At the GFN1-xTB (tight binding) level, rutile (TiO2) shows an average volume per atom of 9 Å³/atom. Measurements on it find a volume of 10.41 Å³/atom (diffraction). According to PBEsol, cubic ZrAl3 has an average volume per atom of 17 Å³/atom. In the lab, ZrAl3 (I4/mmm) shows a volume of 17.28 Å³/atom (diffraction). According to BLYP, MgTi2O5 in Cmc2_1 has an average volume per atom of 12 Å³/atom. In experiments on MgTi2O5 (Cmcm), the volume is 11.37 Å³/atom (diffraction). At the PET-OMat-S (machine-learned potential) level, Sc4In2AlN7 in R3m (+1.5% uniaxial strain along [0001]) shows an average volume per atom of 12 Å³/atom. According to MACE-MPA-0 (machine-learned potential), AgSn3 in P-6m2 has an average volume per atom of 25 Å³/atom. According to PBE, Sr3ZrTiO7 in I4mm has an average volume per atom of 14 Å³/atom. According to PBE, monoclinic Cr3S4 (remark: not the ground state) has an average volume per atom of 17 Å³/atom. In experiments on Cr3S4 (C2/m), the volume is 15.71 Å³/atom (diffraction). According to PBEsol, SrCuNiAs2 in I-4m2 ((110) plane strained biaxially by +2.25%) has an average volume per atom of 18 Å³/atom.